DFT results

orthorhombic cobalt monoboride (CoB) (space group Pnma, no. 62)
functional: revPBE
lattice constant a: 5.192 angstrom
lattice parameter b: 3.074 angstrom
length of lattice vector c: 3.933 angstrom
measured: a = 5.25, b = 3.042, c = 3.956 Å (powder X-ray diffraction, on the paper's own axes)

Ta$_2$AlC MAX phase (space group P6$_3$/mmc, no. 194)
functional: optB86b-vdW
remark: without LO-TO splitting
highest-frequency Γ mode without LO–TO splitting: 668 cm⁻¹

LiBaB9O15 (space group R-3c)
functional: HSE
calculated smallest direct gap: 7.40 eV

tetragonal yttrium nickel borocarbide (YNi$_2$B$_2$C) (space group I4/mmm, no. 139)
functional: r²SCAN+rVV10
formation energy per atom: -0.57 eV/atom

lanthanum orthoferrite (LaFeO$_3$)
functional: r²SCAN+D3
cell volume per atom: 12.0 A^3/atom
measured: volume = 12.11 Å³/atom (diffraction)

ScAg2 (space group I4/mmm)
functional: vdW-DF2
cell volume per atom: 20.7 A^3/atom

Li2GeO3 (space group Cmc21)
functional: optB88-vdW
calculated smallest direct gap: 3.72 eV
measured: optical gap = 6.0 eV

orthorhombic Cs$_2$ZnGe$_3$Se$_8$ (space group P2$_1$2$_1$2$_1$, no. 19)
functional: r²SCAN-L
formation energy per atom: -0.73 eV/atom

Li2WO3(TeO3) (space group P21/c)
functional: GGA-PBE
lattice constant a: 5.430 angstrom
lattice parameter b: 13.260 angstrom
length of lattice vector c: 8.617 angstrom
∠(a, c): 124.99 degrees

orthorhombic chromium(II) orthosilicate (Cr$_2$SiO$_4$) (space group Fddd, no. 70)
functional: PBE+U
remark: in its own antiferromagnetic order
total magnetic moment per atom: 0.00 μB/atom

Heusler Ni2MnSn (space group Fm-3m)
functional: DFT-LDA
spin moment per Ni atom: 0.22 μB
spin moment per Mn atom: 3.23 μB

orthorhombic potassium peroxide (K$_2$O$_2$) (space group Cmce, no. 64)
functional: HSEsol
lattice constant a: 6.623 angstrom
lattice parameter b: 6.883 angstrom
length of lattice vector c: 6.395 angstrom
measured: a = 6.736, b = 7.001, c = 6.479 Å (diffraction, on the paper's own axes)

rock-salt zirconium monocarbide
functional: revTPSS
shear modulus of a randomly oriented polycrystal: 169 GPa
isotropic Young's modulus: 408 GPa
Poisson coefficient ν in the isotropic approximation: 0.203
elastic constant C$_{11}$: 492 GPa
elastic constant C$_{12}$: 97.4 GPa
elastic constant C$_{13}$: 97.4 GPa
measured: shear modulus = 173 GPa (face-centred cubic), Young's modulus = 414 GPa (cubic), Poisson's ratio = 0.2 (single crystal, 298 K), C11 = 472 GPa (single crystal, 298 K, carbon-deficient, ZrC0.89 to ZrC0.94), C12 = 100 GPa (rock salt (B1))

2-manganese tetraphosphide
functional: RPBE
spin moment per Mn atom: 0.00 μB

RbTiO(PO4) (space group Pna21)
functional: HSE06+D3
cell volume per atom: 13.6 A^3/atom
measured: volume = 13.91 Å³/atom (293 K, diffraction)

cubic rubidium hexabromotellurate, structure relaxed with r2SCAN+rVV10
functional: an optimally tuned hybrid with spin-orbit coupling
calculated smallest direct gap: 3.49 eV

monoclinic iron phosphorus trisulfide (FePS$_3$) (space group C2/m, no. 12)
functional: PBE0
calculated smallest direct gap: 3.45 eV

rock-salt magnesium sulphide
functional: DFT-LDA
static ε$_r$: 14.3
measured: static permittivity = 11 (rock salt)

rock-salt barium telluride
functional: r²SCAN
lattice constant a: 7.082 angstrom
measured: a = 6.99 Å (powder, X-ray diffraction)

tetragonal tin tetrafluoride (SnF$_4$) (space group I4/mmm, no. 139), structure relaxed with r2SCAN+rVV10
functional: RPA
remark: from white Sn
formation energy per atom: -2.54 eV/atom
measured: formation enthalpy = -1188 kJ/mol, or -2.463 eV/atom (298.15 K)

B2 YRh (space group Pm-3m, no. 221)
functional: BLYP
formation energy per atom: -0.97 eV/atom
measured: formation enthalpy = -152.2 kJ/mol (powder, direct synthesis calorimetry at 1473 K)

oldhamite (calcium sulphide)
functional: r²SCAN
lattice constant a: 5.696 angstrom
measured: a = 5.7 Å (rock salt)

CuMnO2 (space group C2/m)
functional: HSE
lattice constant a: 5.680 angstrom
lattice parameter b: 2.875 angstrom
length of lattice vector c: 5.876 angstrom
∠(a, c): 104.09 degrees
measured: a = 5.592, b = 2.883, c = 5.892 Å (on the paper's own axes)

C54 TiSi2 (space group Fddd)
functional: BEEF-vdW
elastic constant C$_{33}$: 410 GPa
elastic constant C$_{44}$: 71.4 GPa
elastic constant C$_{66}$: 118 GPa